First-principles data

Formula & Symmetry & Case & measured & Theory & Remark & Result \\
\hline
ZnLi2SiSe4 & I-4, tetragonal & - & - & LDA & - & formation energy -0.83 eV per atom \\
Ti2As & I4/mmm & - & - & MS-B86bl & - & calculated band gap 0.00 eV \\
In3ZnSr2 & Cm, monoclinic & constrained to the Sr2MgIn3 lattice & - & OFR2 & - & density of states within about 0.2 eV of the Fermi level 0.376 states/eV per atom \\
PtTi3B4 & Pmmm, orthorhombic & - & - & r²SCAN+SOC & - & formation energy -1.06 eV per atom \\
ZnCu2GeTe4 & I-4, tetragonal & ε = +2% along [100], all other strain components zero & - & HSE06 & - & calculated smallest direct gap 0.666 eV \\
Rb2SBr6 & Fm-3m, cubic & - & - & PBEsol & - & static dielectric constant 10.0 \\
CN & Pnnm & +1% uniaxial strain along [010] & unstrained CN (Pbca): highest zone-centre phonon = 2340 cm⁻¹ (20 K, Raman spectroscopy) & MACE-MPA-0+D3(BJ) (machine-learned potential) & without LO-TO splitting & highest zone-center phonon 1174 cm⁻¹ \\
GaNiMo & Imma, orthorhombic & - & - & r2SCAN & - & lattice constant a 4.757 Å; lattice constant b 4.885 Å; lattice constant c 6.685 Å; density 9.593 g/cm³; mean distance to the nearest neighbour 2.512 Å \\
BiLaO2Te & I4mm, tetragonal & - & - & HSE06 & - & electron effective mass 0.21 electron masses \\
Al4InSbAs4 & Imm2, orthorhombic & +0.5% (001) biaxial strain & - & PBEsol & doubtful & mean electronic relative permittivity 11.05; long-wavelength refractive index (mean over directions) 3.325 \\
Co5AlTa2 & C222, orthorhombic & - & - & PBEsol+SOC & doubtful: it includes the strain energy of another functional's geometry & energy of mixing from TaAl3 and TaCo3 in the I4/mmm structure -40.97 meV/atom \\
Ca2Rh & I4/mmm & - & - & SCAN & - & formation energy -0.34 eV per atom \\
orthorhombic CrB & - & - & volume = 8.55 Å³/atom (diffraction) & SevenNet-l3i5 (machine-learned potential) & - & volume 8.4 Å³ per atom \\
AlB4N5 & I-4m2 & -1% uniaxial strain along [110] & - & PBEsol & - & energy relative to the unstrained cell 1.111 meV/atom; uniaxial stress, positive in tension -5.044 GPa \\
Ga2In2Cd4SrBa & Amm2, orthorhombic & - & - & HSE06 & - & formation energy -0.37 eV per atom \\
B2 AlRh & - & -2% strain applied along the [110] axis & - & vdW-DF-cx & - & volume 13.3 Å³ per atom \\
In2YRbCl6 & R3, rhombohedral & - & - & SevenNet-0 (machine-learned potential) & without LO-TO splitting & highest zone-center phonon 249 cm⁻¹ \\
BiLaO3 & R-3, rhombohedral & at 2 gigapascals & - & r2SCAN & - & lattice constant a 6.294 Å; density 7.889 g/cm³; mean distance to the nearest neighbour 2.230 Å; mean distance from the La site to its 6 nearest neighbours 2.431 Å \\
CuIrY2C & P4/mmm, tetragonal & - & - & PET-OMat-S (machine-learned potential) & - & lowest optical phonon at the zone centre (negative if imaginary) 44.85 cm⁻¹ \\
CBrN & Pmmn & at 8 GPa & - & PET-OMat-S+D3(BJ) (machine-learned potential) & - & volume 15.7 Å³ per atom \\
CdZnO2 & P4/mmm, tetragonal & +1.2% strain applied along the [001] axis & - & MACE-MPA-0 (machine-learned potential) & - & lowest optical phonon at the zone centre (negative if imaginary) -120.8 cm⁻¹ \\
Ta4W2Mo3 & P-3m1 & - & - & LDA & - & density of states within about 0.2 eV of the Fermi level 0.527 states/eV per atom \\
Sr2CsSbO & P4/mmm, tetragonal & - & - & HSE06 & - & calculated band gap 0.41 eV \\
Zr2RuIn & P4/mmm & - & - & mBEEF & doubtful & mean Fermi velocity 2.887 10⁵ m/s \\